* orthorhombic PdPtSi₂Ti₂ [Pmn2₁]: DFT (PBE) volume 15.0 Å³/atom
* monoclinic Al₂As₃Ga₂P [Pm]: MACE-MPA-0+D3(BJ) (machine-learned potential) volume 22.1 Å³/atom
* fluorite-type NiSi₂: DFT (PBE) volume 13.5 Å³/atom [experiment: volume = 13.17 Å³/atom (diffraction)]
* triclinic GeSi [P1]: r2SCAN meta-GGA volume 19.4 Å³/atom
* monoclinic Mg₅PbSe₄Te₂ [Cm]: PET-OMat-S+D3(BJ) (machine-learned potential) volume 29.2 Å³/atom
* trigonal Ba₂O₉PbTi₃ [P3m1]: MACE-MPA-0 (machine-learned potential) volume 13.3 Å³/atom
* ScGaAlN3 [Imm2]: DFT (PBE) volume 10.0 Å³/atom
* TiTaO4 [I41md]: PET-OMat-S (machine-learned potential) volume 11.5 Å³/atom
* triclinic Al₆InZn₃ [P1]: DFT (PBEsol) volume 16.7 Å³/atom
* trigonal Al₃GaIn₂P₆ [P31m]: DFT (PBE) volume 22.6 Å³/atom
* hexagonal AsPtSr [P6₃/mmc]: DFT-LDA volume 22.5 Å³/atom
* thiospinel Co₂CuS₄: PET-OMat-S (machine-learned potential) volume 15.2 Å³/atom [experiment: volume = 15.14 Å³/atom (diffraction)]
* HfZrN2 [P4/mmm]: DFT (PBEsol) volume 11.6 Å³/atom
* cubic AuW₃ [Fm3̄m]: TPSS volume 16.4 Å³/atom
* Cd4P6ICl [C2]: PET-OMAD-S (machine-learned potential) volume 22.7 Å³/atom
* rhombohedral AsGaInSb [R3m]: r2SCAN+D3(BJ)-ATM volume 28.3 Å³/atom
* rutile MoO2 [P42/mnm]: DFT (PBEsol) volume 11.3 Å³/atom [experiment: volume = 11.02 Å³/atom (diffraction)]
* Cd4Te3Se [P63mc]: PET-MAD-S 1.6+D3(BJ) (machine-learned potential) volume 33.0 Å³/atom
* orthorhombic Mo₂Ti [Fmmm]: PET-OMAD-S (machine-learned potential) volume 15.4 Å³/atom
* cubic Al₄AsSb₃ [P4̄3m]: PET-OMAD-S+D3(BJ) (machine-learned potential) volume 26.6 Å³/atom
* pyrite-type SnO2 [Pa-3]: DFT (PBE) volume 11.4 Å³/atom [experiment: SnO2 (P42/mnm): volume = 11.92 Å³/atom (diffraction)]
* elpasolite AgCl₆Cs₂Sb: PET-MAD-S 1.6+D3(BJ) (machine-learned potential) volume 30.1 Å³/atom [experiment: volume = 30.32 Å³/atom (213 K, diffraction)]
* orthorhombic GeSi₃TiZr [C222]: PET-MAD-S 1.6 (machine-learned potential) volume 15.8 Å³/atom
* L12 Co₃Ti [Pm3̄m]: MEAM (force field) volume 11.7 Å³/atom [experiment: volume = 11.38 Å³/atom (diffraction)]
* orthorhombic Cl₄Cr₃InO₄ [Fmm2]: rev-vdW-DF2 volume 16.8 Å³/atom
* ZrScHg6 [P-6m2]: r2SCAN meta-GGA volume 21.3 Å³/atom
* cubic S₃SeSr₄ [Pm3̄m]: DFT (PBE) volume 28.7 Å³/atom
* tetragonal Ba₂CeO₆Sn [P4/mmm]: DFT (PBEsol) volume 15.6 Å³/atom
* tetragonal PbSSeSn [P4/mmm]: PET-OMAD-S (machine-learned potential) volume 26.1 Å³/atom
* orthorhombic HfSi₂ [Fddd]: DFT (PBEsol) volume 15.7 Å³/atom [experiment: HfSi2 (Cmcm): volume = 16.23 Å³/atom (diffraction)]
* trigonal GaInN₂ [P3m1]: DFT (PBEsol) volume 13.4 Å³/atom
* monoclinic AsNb₂P [Pc]: PET-OMat-S+D3(BJ) (machine-learned potential) volume 16.4 Å³/atom